DFT results

bcc iron (space group Im-3m) was studied in r²SCAN, where its DOS near EF (about ±0.2 eV) equals 0.736 states/eV per atom, its mean Fermi speed equals 4.527 10⁵ m/s, its spin polarization near the Fermi level equals -66.15 % and its largest atomic spin magnetic moment equals 2.786 μB. Experiment gives it an ordered moment of 2.2 μB (for Fe, neutron scattering).
Within PBE+U, monoclinic CrBa2P2O9 (space group P2_1/m) is found to have a ΔHf of -2.98 eV atom⁻¹.
layered α-lithium aluminate was studied in SevenNet-0 (machine-learned potential), where its mean atomic volume equals 8.3 Å³/atom. Measurements on LiAlO2 (P41212) find a volume of 10.43 Å³/atom (345 K, diffraction).
Ge3Si (space group P-4m2) (+2% uniaxial strain along [001], other dimensions held) was studied in Tersoff (force field), where its strain energy equals 3.751 meV per atom and its uniaxial stress σ (positive in tension) equals 2.708 GPa.